First-principles data

HfGe2, (001) film, thickness of about 9 Å, with substitution of the outermost Hf by Lu by DFT-LDA -> work function Φ 4.1 eV
InGaBi2(001) surface [#115], 14.2 Å thick film by GGA-PBEsol (remark: doubtful: the k-mesh, or the interpolation on it, may be too coarse) -> work function Φ 4.2 eV
NbP(110) surface [#109], 8.2 Å thick film by GGA-PBEsol -> work function Φ 4.0 eV
Si2CGe(11-20) surface [#156], 3.4 Å thick film by GGA-PBEsol -> work function Φ 4.5 eV
Ni, (11-20) film, thickness of about 8 Å, with substitution of the outermost Ni by Fe by GGA-PBE -> work function Φ 3.8 eV
ZrP2 [Pnma], (010) surface, 3.5 Å film by BLYP -> work function Φ 3.9 eV
Zr3CN2(010) surface [#71], 6.9 Å thick film by DFT-LDA -> work function Φ 2.8 eV
CoAg2Cu(100) surface [#40], 4.3 Å thick film by GGA-PBEsol -> work function Φ 4.7 eV
ZrRuN2(11-20) surface [#166], 8.3 Å thick film by GGA-PBEsol -> work function Φ 4.1 eV
IrRhAl2(110) surface [#123], 8.4 Å thick film by r2SCAN+rVV10 -> work function Φ 5.1 eV
NiH [Fm-3m], (110) surface, 9.1 Å film by DFT-LDA -> work function Φ 4.3 eV
2H-TaS2, sheet, 4-layer slab by PBE+D3(BJ) -> work function Φ 6.0 eV; vs measured: TaS2 (P63/mmc): work function 5.6 eV
TiAl [P-6m2], (11-20) surface, 8.6 Å film by GGA-PBEsol -> work function Φ 3.1 eV
TaNb3N4(100) surface [#44], 7.4 Å thick film by GGA-PBEsol -> work function Φ 4.1 eV
CuHFCl [R3m], sheet, 4 layers by PBE+D3(BJ) (remark: doubtful) -> work function Φ 9.6 eV
Cu3Au-type NbIr3(111) surface, 9.1 Å thick film by PW91 -> work function Φ 4.8 eV